Simulation summary

Task: estimate the r2SCAN result for Hf3TiN2 (space group Amm2, #38).
Answer: unit cell dimension a 3.193 Å, b-axis lattice constant 7.514 Å, c-axis lattice parameter 7.272 Å, volumetric mass density 11.64 g/cm^3, avg. NN distance rNN 2.163 Å and distance from titanium to the closest atom in its first coordination shell 2.111 Å

Q: What does HSE06 give for SrB2PbO6 (space group R-3, #148)?
A: The unit cell dimension a is 5.024 Å, the c-axis lattice parameter is 17.31 Å, the volumetric mass density is 5.431 g/cm^3, the avg. NN distance rNN is 1.570 Å, the distance from oxygen to the closest atom in its first coordination shell is 1.376 Å and the first-shell O bond distance (max.) is 1.376 Å.

Task: estimate the HSE06 result for CsNaBr2 (space group P4/nmm, #129).
Answer: unit cell dimension a 5.456 Å, c-axis lattice parameter 10.62 Å, volumetric mass density 3.318 g/cm^3, avg. NN distance rNN 3.013 Å, distance from sodium to the closest atom in its first coordination shell 2.795 Å and first-shell Na bond distance (max.) 2.879 Å

Q: What does r2SCAN+rVV10 give for V2SSe3 (space group Pmn21, #31) (under biaxial strain of -1.5% in the (001) plane)?
A: The unit cell dimension a is 3.287 Å, the b-axis lattice constant is 5.825 Å, the c-axis lattice parameter is 12.37 Å, the volumetric mass density is 5.200 g/cm^3, the avg. NN distance rNN is 2.398 Å and the distance from selenium to the closest atom in its first coordination shell is 2.452 Å.

Task: estimate the PBEsol result for UCu4Al8 (space group I4/mmm, #139).
Answer: unit cell dimension a 8.742 Å, c-axis lattice parameter 5.063 Å, volumetric mass density 6.078 g/cm^3 and avg. NN distance rNN 2.612 Å
As measured, UCu4Al8 (I4/mmm) has a = 8.763, c = 5.104 Å (CeMn4Al8 type) and a density of 5.89 g/cm³ (CeMn4Al8 type, pycnometry).

Task: estimate the r2SCAN+D3(BJ) result for SnZrSe2Te2 (space group Cm, #8) (under biaxial strain of -3.6% in the (100) plane).
Answer: unit cell dimension a 14.97 Å, b-axis lattice constant 3.716 Å, c-axis lattice parameter 6.756 Å, volumetric mass density 6.139 g/cm^3, avg. NN distance rNN 2.725 Å and distance from zirconium to the closest atom in its first coordination shell 2.613 Å

Task: estimate the r2SCAN result for SrZrSe3 (space group Pnma) (+0.5% uniaxial strain along [001]).
Answer: unit cell dimension a 9.007 Å, b-axis lattice constant 3.989 Å, c-axis lattice parameter 14.65 Å, volumetric mass density 5.248 g/cm^3, avg. NN distance rNN 2.760 Å and distance from strontium to the closest atom in its first coordination shell 3.195 Å

Task: estimate the r2SCAN+rVV10 result for TiMo2SnS8 (space group P2/m, #10) (at a pressure of 4 GPa).
Answer: unit cell dimension a 5.855 Å, b-axis lattice constant 3.357 Å, c-axis lattice parameter 11.03 Å, volumetric mass density 4.710 g/cm^3, avg. NN distance rNN 2.424 Å and average distance from the Ti site to its 6 nearest neighbors 2.405 Å

Task: estimate the r2SCAN result for W2Mo2Ni (space group P1, #1) (under biaxial strain of -0.75% in the (001) plane).
Answer: unit cell dimension a 3.180 Å, b-axis lattice constant 5.131 Å, c-axis lattice parameter 5.049 Å, volumetric mass density 13.81 g/cm^3, avg. NN distance rNN 2.644 Å and distance from tungsten to the closest atom in its first coordination shell 2.639 Å

Task: estimate the r2SCAN result for VW2Si6 (space group Immm, #71) (at a pressure of 12 GPa).
Answer: unit cell dimension a 3.132 Å, b-axis lattice constant 7.681 Å, c-axis lattice parameter 9.363 Å, volumetric mass density 8.658 g/cm^3, avg. NN distance rNN 2.528 Å and distance from silicon to the closest atom in its first coordination shell 2.511 Å

Q: What does r2SCAN give for Y2Rh5P2 (space group P4/mmm, #123)?
A: The unit cell dimension a is 4.076 Å, the c-axis lattice parameter is 8.682 Å, the volumetric mass density is 8.681 g/cm^3 and the avg. NN distance rNN is 2.495 Å.

Q: What does r2SCAN give for In2Ga3As5 (space group Imm2, #44) (under biaxial strain of +2% in the (001) plane)?
A: The unit cell dimension a is 4.210 Å, the b-axis lattice constant is 21.14 Å, the c-axis lattice parameter is 5.718 Å, the volumetric mass density is 5.309 g/cm^3, the avg. NN distance rNN is 2.502 Å and the distance from arsenic to the closest atom in its first coordination shell is 2.470 Å.

Task: estimate the PBEsol result for Mg3CdF8 (space group Cmmm, #65) (under biaxial strain of +3% in the (100) plane).
Answer: unit cell dimension a 6.584 Å, b-axis lattice constant 6.972 Å, c-axis lattice parameter 6.540 Å, volumetric mass density 3.731 g/cm^3, avg. NN distance rNN 2.029 Å and distance from magnesium to the closest atom in its first coordination shell 1.962 Å

Task: estimate the r2SCAN result for HfCuGeSi (space group P4/nmm, #129).
Answer: unit cell dimension a 3.722 Å, c-axis lattice parameter 8.996 Å, volumetric mass density 9.136 g/cm^3 and avg. NN distance rNN 2.545 Å

Task: estimate the HSE06 result for wurtzite cadmium selenide (-2.4% uniaxial deformation along [1-100]).
Answer: unit cell dimension a 4.282 Å, c-axis lattice parameter 7.124 Å, volumetric mass density 5.521 g/cm^3, avg. NN distance rNN 2.646 Å, distance from cadmium to the closest atom in its first coordination shell 2.646 Å and first-shell Cd bond distance (max.) 2.662 Å
Experimentally, unstrained CdSe (hexagonal 6mm, P63mc) has a density of 5684 kg/m³. Experimentally, unstrained CdSe (hexagonal, point group 6mm, P63mc) has a = 4.3 Å (single crystal).

Task: estimate the PBEsol result for AuPTe (space group Cm, #8) (+2.4% uniaxial deformation along [010]).
Answer: unit cell dimension a 7.227 Å, b-axis lattice constant 3.987 Å, c-axis lattice parameter 4.552 Å, volumetric mass density 9.003 g/cm^3, avg. NN distance rNN 2.498 Å and distance from gold to the closest atom in its first coordination shell 2.472 Å

Task: estimate the r2SCAN result for Ba2NiF6 (space group I4/mmm, #139).
Answer: unit cell dimension a 4.065 Å, c-axis lattice parameter 16.12 Å, volumetric mass density 5.576 g/cm^3 and avg. NN distance rNN 2.251 Å
As measured, it has a = 4.054, c = 16.341 Å (tetragonal).

Q: What does PBEsol give for UAu2 (space group Cmmm, #65)?
A: The unit cell dimension a is 4.807 Å, the b-axis lattice constant is 8.309 Å, the c-axis lattice parameter is 2.926 Å, the volumetric mass density is 17.96 g/cm^3 and the avg. NN distance rNN is 2.822 Å.

Task: estimate the r2SCAN result for MgAuP (space group P63/mmc, #194).
Answer: unit cell dimension a 4.167 Å, c-axis lattice parameter 7.252 Å, volumetric mass density 7.682 g/cm^3, avg. NN distance rNN 2.608 Å, distance from gold to the closest atom in its first coordination shell 2.406 Å and first-shell Au bond distance (max.) 2.406 Å

Task: estimate the HSE06 result for Al5P4Sb (space group R3m, #160).
Answer: unit cell dimension a 3.960 Å, c-axis lattice parameter 48.71 Å, volumetric mass density 2.865 g/cm^3, avg. NN distance rNN 2.391 Å, distance from phosphorus to the closest atom in its first coordination shell 2.363 Å and first-shell P bond distance (max.) 2.406 Å

Task: estimate the r2SCAN result for TiNi3 (space group Pmmn, #59).
Answer: unit cell dimension a 4.069 Å, b-axis lattice constant 5.056 Å, c-axis lattice parameter 4.466 Å, volumetric mass density 8.094 g/cm^3 and avg. NN distance rNN 2.492 Å

Q: What does r2SCAN give for In3B2As4Sb (space group Cm)?
A: The unit cell dimension a is 21.11 Å, the b-axis lattice constant is 3.970 Å, the c-axis lattice parameter is 5.650 Å, the volumetric mass density is 5.723 g/cm^3, the avg. NN distance rNN is 2.314 Å and the angle between the a and c axes of the conventional cell is 105.2 °.

Q: What does r2SCAN+D3(BJ) give for C8H12O4 (space group P-1) (at 2 GPa)?
A: The unit cell dimension a is 5.507 Å, the b-axis lattice constant is 5.733 Å, the c-axis lattice parameter is 6.015 Å, the volumetric mass density is 1.646 g/cm^3, the avg. NN distance rNN is 1.117 Å and the distance from oxygen to the closest atom in its first coordination shell is 0.973 Å.

Task: estimate the PBEsol result for GdY2Zn6Al6 (space group Fmmm).
Answer: unit cell dimension a 5.732 Å, b-axis lattice constant 10.88 Å, c-axis lattice parameter 17.22 Å, volumetric mass density 5.497 g/cm^3 and avg. NN distance rNN 2.582 Å

Q: What does r2SCAN give for NbCo6Si5 (space group Cmmm, #65) (at a pressure of 6 GPa)?
A: The unit cell dimension a is 4.031 Å, the b-axis lattice constant is 12.22 Å, the c-axis lattice parameter is 5.263 Å, the volumetric mass density is 7.517 g/cm^3, the avg. NN distance rNN is 2.350 Å and the average distance from the Nb site to its 14 nearest neighbors is 2.617 Å.

Q: What does PBEsol give for Sr2PtNiO6 (space group R-3)?
A: The unit cell dimension a is 5.557 Å, the c-axis lattice parameter is 13.01 Å, the volumetric mass density is 7.516 g/cm^3 and the avg. NN distance rNN is 2.039 Å.

Q: What does r2SCAN+D3(BJ) give for NbWZr2S8 (space group P3m1, #156) (at a pressure of 0.5 GPa)?
A: The unit cell dimension a is 3.394 Å, the c-axis lattice parameter is 24.38 Å, the volumetric mass density is 4.887 g/cm^3, the avg. NN distance rNN is 2.502 Å, the distance from sulfur to the closest atom in its first coordination shell is 2.460 Å and the first-shell S bond distance (max.) is 2.538 Å.

Task: estimate the HSE06+D3 result for C6H6N4O2 (space group P-1, #2) (under biaxial strain of -1.5% in the (001) plane).
Answer: unit cell dimension a 4.944 Å, b-axis lattice constant 6.934 Å, c-axis lattice parameter 10.20 Å, volumetric mass density 1.687 g/cm^3, avg. NN distance rNN 1.150 Å and distance from nitrogen to the closest atom in its first coordination shell 1.011 Å
As measured, C6H6N4O2 (P-1) has a = 5.025, b = 7.098, c = 10.12 Å (single crystal, 153 K, single-crystal diffraction, on the paper's own axes).

Task: estimate the r2SCAN result for HfMgTi2Bi2 (space group I4mm, #107).
Answer: unit cell dimension a 4.319 Å, c-axis lattice parameter 14.44 Å, volumetric mass density 8.831 g/cm^3 and avg. NN distance rNN 2.969 Å

Task: estimate the r2SCAN result for h-iron(II,III) oxide (space group Cmcm, #63) (at a pressure of 5 GPa) (remark: not the ground state).
Answer: unit cell dimension a 2.850 Å, b-axis lattice constant 9.614 Å, c-axis lattice parameter 9.764 Å, volumetric mass density 5.747 g/cm^3, avg. NN distance rNN 2.013 Å and distance from iron to the closest atom in its first coordination shell 1.972 Å
Experimentally, Fe3O4 (magnetite, Fd-3m) at ambient pressure has a density of 5.17 g/cm³ (specific gravity).

Task: estimate the r2SCAN result for Ti3V2Hf3 (space group Immm).
Answer: unit cell dimension a 3.343 Å, b-axis lattice constant 4.605 Å, c-axis lattice parameter 18.68 Å, volumetric mass density 9.017 g/cm^3, avg. NN distance rNN 2.705 Å and distance from titanium to the closest atom in its first coordination shell 2.610 Å

Q: What does r2SCAN give for ScZr2Au3Al3 (space group Amm2) (+1% biaxial strain in the (001) plane)?
A: The unit cell dimension a is 4.156 Å, the b-axis lattice constant is 11.89 Å, the c-axis lattice parameter is 6.809 Å, the volumetric mass density is 8.876 g/cm^3, the avg. NN distance rNN is 2.708 Å and the distance from zirconium to the closest atom in its first coordination shell is 2.886 Å.